DFT results

Within PBEsol, Si2N2O (Cmc21) (-0.8% biaxial strain in the (001) plane) is found to have a strain energy E$_{s}$ of 1.697 meV per atom and an average in-plane stress (tensile positive) of -2.558 GPa. Measurements on unstrained SiO2 (P6222) find a volume of 13.23 Å³/atom (diffraction). Within non-SCC DFTB (tight binding), SiO2 (P6222) (-1.5% uniaxial strain along [1-100]) is found to have a mean atomic volume of 12.9 A^3/atom. In the lab, BaTiO3 (P4mm) shows an electron mass of 6.5 m_e (n-type). Within revPBE, cubic barium titanium oxide (+2% axial strain in the [001] direction) is found to have an electron effective mass m* of 0.59 m0. A two-dimensional (2D) nanosheet of Al$_{4}$TeSe$_{2}$S (ε$_{yy}$ = +4%, other strain components zero, y in-plane and ⊥ shortest lattice vector) was studied in PBEsol+D3, where its theoretical smallest direct gap equals 1.621 eV. When unstrained Ta2GaC (MAX phase, P63/mmc) is measured, a = 3.1, c = 13.57 Å. When unstrained Ta2GaC (P63/mmc) is measured, the density is 13.05 g/cm³ (theoretical density from lattice parameters). Within PBE, Ta$_{2}$GaC MAX phase (#194) (+1% axial strain in the [0001] direction) is found to have a unit cell dimension a of 3.111 angstrom, a lattice parameter c of 13.76 angstrom, a D$_{calc}$ of 12.77 g/cm³, a mean nearest-neighbour (NN) spacing of 2.348 angstrom, a smallest first-neighbour distance of carbon of 2.184 angstrom and a distance from C to its farthest first-shell neighbor of 2.184 angstrom. Within r²SCAN, MgCdSTe (#156) ((0001) biaxial strain, ε = +3%) is found to have a lowest zone-center optical phonon frequency (negative if imaginary) of 43.63 1/cm. Within r²SCAN, HfZrN (#6) is found to have an E$_{f}$ of -1.42 eV per atom. In experiments on ZrTiO4 (Pbcn), the formation enthalpy is -2024.1 kJ/mol (298 K). Within PBEsol, ordered Ti$_{0.5}$Zr$_{0.5}$O$_{2}$ (#166) is found to have an E$_{f}$ of -3.16 eV per atom. Within PBEsol, LiCuS (#216) (P = 4 GPa) is found to have a mean atomic volume of 13.1 A^3/atom. Within PBE+U, RbKV$_{2}$F$_{8}$ (#59) is found to have a maximum local spin moment of 1.890 Bohr magnetons. Fe$_{5}$Co$_{3}$Pt$_{2}$ (#123) ((001) biaxial strain, ε = -3%) was studied in MS2, where its D(E) averaged from about 0.2 eV below to about 0.2 eV above E$_{F}$ equals 0.534 states/eV per atom, its spin polarization near E$_{F}$ equals -43.52 % and its maximum local spin moment equals 3.014 Bohr magnetons. Within r²SCAN, MgPd (Pm-3m) (on the lattice of MgAg) is found to have a mean nearest-neighbour (NN) spacing of 2.857 angstrom and an average nearest-neighbor distance at the 8-coordinate Pd site of 2.857 angstrom. Measurements on Ti (P63/mmc) find a volume of 17.66 Å³/atom (diffraction). Within r²SCAN, α-Ti (P63/mmc) is found to have a mean atomic volume of 17.3 A^3/atom. As measured, unstrained Se (P3221) has a smallest direct gap of 1.95 eV (at an unstated temperature). Within PBE+D3(BJ), trigonal elemental selenium ((10$\bar{1}$0) biaxial strain, ε = +0.8%) is found to have a theoretical smallest direct gap of 0.400 eV. Within SevenNet-l3i5 (machine-learned potential), VNiSi (#216) ([001], [110] shear strain component = +2.25%) is found to have a strain energy E$_{s}$ of 1.287 meV per atom and a τ of 1.343 GPa. In the lab, LiAg3Ir2O6 (C2/m) shows a volume of 12.60 Å³/atom (298 K, diffraction). Within PBE, LiAg$_{3}$Ir$_{2}$O$_{6}$ (#12) is found to have a mean atomic volume of 13.1 A^3/atom. Within optB88-vdW, InPbAsI$_{2}$ (#187) is found to have a lowest zone-center optical phonon frequency (negative if imaginary) of -107.5 1/cm. In experiments on ZnSe (F-43m), the shear modulus is 29.1 GPa and the Young's modulus is 71 GPa (polycrystal). In experiments on ZnSe (zinc blende, F-43m), the Poisson's ratio is 0.28. Within PBE+D3(BJ), zinc(II) selenide (#129) is found to have a polycrystalline shear modulus in the Voigt-Reuss-Hill approximation of 21.07 GPa, an E$_{VRH}$ of 51.42 GPa, a total energy per atom referenced to the wurtzite (B4) structure of 161.6 meV per atom and a polycrystalline Poisson's ratio ν (Hill average) of 0.220. Within PBE+D3(BJ), Pb$_{3}$Ge$_{8}$C (#6) is found to have a D(E) averaged from about 0.4 eV below to about 0.4 eV above E$_{F}$ of 0.291 states/eV per atom. NaBa$_{2}$Ni$_{3}$O$_{6}$ (#69) was studied in PBE+U, where its E$_{f}$ equals -1.76 eV per atom. Ga$_{5}$AlN$_{6}$ (#146) (-1% axial strain in the [0001] direction) was studied in HSE06@PBE, where its theoretical VBM–CBM gap equals 3.59 eV. Zr$_{2}$N$_{2}$O (#12) was studied in HSE06@PBE, where its theoretical smallest direct gap equals 3.347 eV. Within PBEsol, α-Si3N4 (P31c) (-3% uniaxial strain along [1-100], other dimensions held) is found to have a strain energy E$_{s}$ of 12.08 meV per atom and a uniaxial stress σ (positive in tension) of -12.35 GPa. Within LAK, VNiGeSi (#31) is found to have a magnetic moment of 0.26 μB/atom. Within r²SCAN+D3(BJ), CdHgSTe (#156) (+2.4% axial strain in the [0001] direction) is found to have a strain energy E$_{s}$ of 3.043 meV per atom and a uniaxial stress σ (positive in tension) of 1.419 GPa. Ba$_{2}$RuNbO$_{6}$ (#123) ((110) biaxial strain, ε = +3%) was studied in HSE06, where its magnetic moment equals 0.11 μB/atom. SbAlPAs (#25) was studied in PET-OMat-S (machine-learned potential), where its mean atomic volume equals 22.7 A^3/atom. Within PET-OMAD-S (machine-learned potential), Pt2Si (I4/mmm) (+1% biaxial strain in the (001) plane) is found to have a lowest zone-center optical phonon frequency (negative if imaginary) of 153.0 1/cm. Within PBE, PbHgTe$_{2}$ (#166) is found to have an E$_{f}$ of -0.18 eV per atom. Within PBE, SrAg2ZrSe4 (Cmm2) is found to have an orientationally averaged effective hole mass (harmonic average) of 0.548 m0, a polycrystalline shear modulus in the Voigt-Reuss-Hill approximation of 11.56 GPa and an E$_{VRH}$ of 29.63 GPa. Within PBE, ordered W$_{0.5}$Mo$_{0.5}$N (#164) is found to have a D(E) averaged from about 0.4 eV below to about 0.4 eV above E$_{F}$ of 0.461 states/eV per atom. Within TPSS, AuInSeTe (#160) is found to have a D(E) averaged from about 0.2 eV below to about 0.2 eV above E$_{F}$ of 0.129 states/eV per atom.